| Formula | Symmetry | System | measured | Theory | Remark | Result |
|---|---|---|---|---|---|---|
| ordered Cd0.5Zn0.5O | Pmc21, #26 | +1.5% (010) biaxial strain | - | DFT (PBEsol) | - | theoretical bandgap 0.00 eV |
| CoNiSi2 | P4/mmm | -1.2% biaxial strain in the (100) plane | - | DFT (PBEsol) | - | density of states within about 0.2 eV of the Fermi energy 0.517 states/eV per atom; elastic strain energy 1.223 meV/atom; mean in-plane stress σ∥ (positive = tensile) -1.393 GPa |
| iron(II) iodide | - | 2D form, in-plane strain: +2.4%, biaxial | - | DFT (PBE) | - | nearest-neighbor distance averaged over all atoms 2.857 Å; thickness between the outermost atoms 3.155 Å; smallest first-neighbour distance of iodine 2.857 Å; longest center-to-vertex distance in the I coordination polyhedron 2.857 Å |
| TlBiO3 | Pbcm, #57 | - | - | r2SCAN meta-GGA | - | hole conductivity effective mass (directional harmonic mean) 1.337 m₀ |
| VTaSi2 | Pmmm, #47 | - | - | DFT (PBE) | - | lowest ω_opt(Γ) (< 0 if imaginary) -117.3 cm-1 |
| Li2Pb | Fm-3m, #225 | - | - | revPBE+D3(BJ) | doubtful | density of states within about 0.2 eV of the Fermi energy 0.597 states/eV per atom |
| Pb3Sn2S2Se3 | R3m, #160 | +1.5% (001) biaxial strain | - | DFT (PBE) | - | elastic strain energy 1.091 meV/atom; mean in-plane stress σ∥ (positive = tensile) 0.547 GPa |
| Si3H | - | 2D form, in-plane strain: -1%, biaxial | - | r2SCAN meta-GGA | - | VBM depth below vacuum 4.67 eV |
| ordered Ge0.5Si2Sn0.5C2 | P3m1, #156 | - | - | MACE-MPA-0 (machine-learned potential) | doubtful: it relaxed to a cell whose proportions differ from the given one's by over 8% | formation energy per atom 0.16 eV per atom |
| barium aluminum niobate | Fm-3m, #225 | - | - | RPBE | doubtful | electron band mass 1.07 m₀ |
| CuBiSeCl2 | Cmcm, #63 | in the CuBiSCl2 lattice | - | r2SCAN+D3(BJ) | doubtful | hole conductivity effective mass (directional harmonic mean) 1.128 m₀ |
| Cr2AlNbSe6 | R3, #146 | - | - | PET-OMat-S (machine-learned potential) | without LO-TO splitting | highest phonon wavenumber at q = 0 (without LO–TO splitting) 280 cm-1 |
| IrIn2 | Fddd, #70 | +0.8% (010) biaxial strain | - | DFT (PBE) | - | lattice parameter along the a axis 5.452 Å; b lattice parameter 9.885 Å; unit-cell edge length c 18.43 Å; mass per unit volume 11.28 g/cm³; nearest-neighbor distance averaged over all atoms 2.777 Å; smallest first-neighbour distance of iridium 2.739 Å |
| Ni2SeO | P4/mmm, #123 | under 2.5 GPa | - | WC | doubtful | total magnetic moment per atom 0.17 Bohr magnetons per atom |
| Cd4GeSiO8 | P3m1 | - | - | DFT (PBEsol) | - | mass per unit volume 5.940 g/cm³; nearest-neighbor distance averaged over all atoms 1.882 Å; lattice parameter along the a axis 6.448 Å; unit-cell edge length c 5.266 Å; mean distance between the cadmium site and the 6 closest atoms 2.333 Å |
| ZrH4 | Cmcm, #63 | - | - | rev-vdW-DF2 | - | cell volume per atom 10.0 A^3/atom |
| NbN | Fm-3m | - | shear modulus = 165 GPa (Voigt average of elastic constants measured by neutron scattering), Young's modulus = 360 GPa (cubic, 298 K), C11 = 608 GPa (295 K, neutron scattering), C12 = 134 GPa (295 K, neutron scattering), C44 = 117 GPa (295 K, neutron scattering) | r2SCAN meta-GGA | - | density of states within about 0.2 eV of the Fermi energy 0.504 states/eV per atom; G_Hill 114.9 GPa; VRH Young's modulus 308.1 GPa; elastic constant C11 648.5 GPa; elastic constant C12 157.2 GPa; elastic constant C44 65.29 GPa |
| Nb3Rh | Pm-3n, #223 | - | - | PET-OMat-S (machine-learned potential) | - | formation energy per atom -0.29 eV per atom |
| scandium aluminate perovskite | - | -0.75% (010) biaxial strain | unstrained ScAlO3 (Pnma): volume = 9.30 Å³/atom (283 K, diffraction) | PET-OMat-S (machine-learned potential) | - | cell volume per atom 9.5 A^3/atom |
| D022 TiAl3 | I4/mmm | - | - | r2SCAN meta-GGA | - | density of states within about 0.2 eV of the Fermi energy 0.402 states/eV per atom; average band velocity magnitude at EF 5.019 10⁵ m/s |
| VMoO5 | P4/n | +1.2% shear strain between [001] and [110] | unstrained VMoO5 (P4/n): ordered moment = 0.41 μB (for V, 2 K, neutron powder diffraction) | r2SCAN meta-GGA | - | largest atomic spin magnetic moment 0.967 μB; elastic strain energy 0.184 meV/atom; shear stress 0.334 GPa |
| ordered Sb2Se0.5Te2.5 | P1, #1 | +0.5% (010) biaxial strain | - | DFT-LDA | - | cell volume per atom 30.6 A^3/atom |
| MgHfZr2 | Pmm2, #25 | - | - | SCAN | doubtful: it includes the strain energy of another functional's geometry | formation energy per atom 0.09 eV per atom |
| ordered Ge0.375Si0.625 | Cm, #8 | +0.75% [100] uniaxial strain | - | PET-OMat-S (machine-learned potential) | - | cell volume per atom 21.6 A^3/atom |
| ordered Mg0.5Zn0.5SiO3 | Cm, #8 | in the MgZnGe2O6 lattice | - | rSCAN | - | theoretical bandgap 2.22 eV |
| SrHgPBr | Pmm2 | +2% uniaxial strain along [010] | - | MACE-MPA-0+D3(BJ) (machine-learned potential) | - | cell volume per atom 31.0 A^3/atom |
| Na2PdC2 | P-3m1, #164 | - | - | rSCAN | - | cell volume per atom 17.9 A^3/atom |
| Al3NPSb | Cm, #8 | +0.5% [100] uniaxial strain | - | DFT-LDA | - | density of states within about 0.2 eV of the Fermi energy 0.175 states/eV per atom; elastic strain energy 0.219 meV/atom; uniaxial tensile stress (negative in compression) 0.748 GPa |
| Hf2Zr3TaN6 | P3m1, #156 | -3% (0001) biaxial strain | - | r2SCAN meta-GGA | - | cell volume per atom 11.1 A^3/atom |
| CsRbLi4Cl6 | C2/m, #12 | - | - | DFT (PBE) | - | hole conductivity effective mass (directional harmonic mean) 1.276 m₀ |
| GeSiSb2O | Cc, #9 | - | - | r2SCAN meta-GGA | - | theoretical bandgap 0.00 eV |
| Ti3Si3N8 | Pm, #6 | - | - | DFT (PBE) | doubtful | electron band mass 1.37 m₀ |